DFT results

vdW-DF-cx gives a neutral Ge vacancy (next to 4 Si) in Ge2Si3 [Cm] (30-atom cell) (remark: doubtful) a total spin magnetic moment of the cell of 0.415 μ_B and a max. atomic spin moment m$_s$ of 0.146 μ_B.

DFT (LDA) gives the (100) surface of SnSi2C3 [Imm2] (6.5 Å film) an electron affinity χ of 4.93 eV.

Experiment gives GaS (P63/mmc) an ionisation energy of 6.5 eV (ultraviolet photoemission in ultrahigh vacuum). PBE+D3(BJ) predicts that a 2D sheet of 2H-GaS (1-layer-thick film) has an ionization energy of 6.31 eV.

DFT-r2SCAN predicts that Pb3SnGe2P6 [P31m] has an effective mass of electrons of 0.33 m_e.

PET-MAD-S 1.6 (machine-learned potential) predicts that AlGa$_3$P$_4$ [P$\bar{4}$3m] has an AlP–GaP mixing energy (F$\bar{4}$3m endmembers as reference) of 1.400 meV atom⁻¹.

PBE+D3(BJ) predicts that a 2D sheet of rhombohedral WS$_2$ (2 layers thick) has an effective mass of electrons of 0.68 m_e.

DFT-PBEsol gives InI (010) [Cmcm] (18.7 Å thick film) a γ$_{surf}$ of 0.14 J/m2.

DFT-PBEsol gives the (001) surface plane of huanzalaite (MgWO$_4$) (10.0 Å thick film) an ionization energy of 7.53 eV.

DFT-PBE predicts that In$_3$PAsSb (100) [Imm2] (8.9 Å thick film) has an electron affinity χ of 4.12 eV.

DFT-PBEsol gives a slab model of the (110) surface of ZnSe (around 8 angstroms thick, outermost selenium swapped out for oxygen) an electron affinity χ of 4.96 eV.

optB88-vdW gives Si$_2$CGe (100) [Pmn2$_1$] (10.0 Å thick film) an ionization energy of 5.05 eV.

DFT-PBEsol predicts that Sn$_3$SiGe [Pm] has a heat of formation of 0.08 eV/atom.

DFT-PBEsol gives Sc$_4$InN$_5$ [I4/mmm] a lowest optical-branch frequency at the BZ center (negative for an imaginary mode) of 88.48 cm-1.

DFT-r2SCAN predicts that Ti$_3$Co [Pm$\bar{3}$m] (remark: doubtful: it includes the strain energy of another functional's geometry) has a ΔH$_{mix}$ from the Fm$\bar{3}$m end members Ti and Co of 5.601 meV atom⁻¹.

When TlI (Cmcm) is measured, the ionisation energy is 5.6 eV (p-type). rev-vdW-DF2 predicts that a sheet of TlI [Cmcm] (3 layers) has an ionization energy of 5.26 eV.

DFT-r2SCAN gives the (0001) surface of C40 NbSi2 [P6222] (8.8 Å film) a γ$_{surf}$ of 2.38 J/m2.

DFT-PBEsol gives the (100) surface of CaMn2Ge2 [I4/mmm] (3.9 Å film) a γ$_{surf}$ of 1.59 J/m2.

In the lab, SiO2 (quartz, P3121) shows a mean surface energy of 0.78 J/m² (powder). SevenNet-l3i5 (machine-learned potential) predicts that the (0001) surface of α-quartz SiO2 [P3121] (7.3 Å film) has a γ$_{surf}$ of 2.19 J/m2.

DFT-PBEsol gives a neutral In-site vacancy (site 2 of 2) in InGa$_2$Sb$_3$ [P1] (24-atom simulation cell) an average outward displacement of the defect's nearest neighbors of -0.407 Å and a maximum displacement of a host atom from its unrelaxed position of 0.585 Å.

HSE06@PBE predicts that a neutral Sn-on-Si antisite (site 4 of 5) in SnSi$_5$C$_6$ [P3m1] (48-atom simulation cell) has a theoretical widest band gap in the vicinity of the Fermi level of 1.761 eV and a theoretical ε(lowest unoccupied) − ε(highest occupied) of 1.761 eV.

DFT-PBEsol gives CoCu (11$\bar{2}$0) [P$\bar{6}$m2] (6.1 Å thick film) an E$_{vac}$ − E$_F$ of 4.63 eV.

DFT-PBE predicts that a N dopant on an O site (3-fold site) in HfZr$_2$TiO$_8$ [P$\bar{4}$2m] (dopant: N, 6.25%) has a cell parameter a of 5.121 Å, a c-axis length of 5.105 Å, an average distance from the impurity site to the 3 nearest atoms of 2.141 Å and a relative change in mean atomic volume of 1.101 %.

PBE+D3(BJ) gives InPN$_2$ [P3m1] a cell parameter a of 2.987 Å, a c-axis length of 7.168 Å, a crystallographic density D$_x$ of 5.210 g/cc, an average nearest-neighbour interatomic distance of 1.813 Å and a mean interlayer d-spacing of 7.168 Å.

DFT-PBE predicts that K$_2$NaAlP$_2$ [Ibam] has a theoretical band gap of 1.50 eV.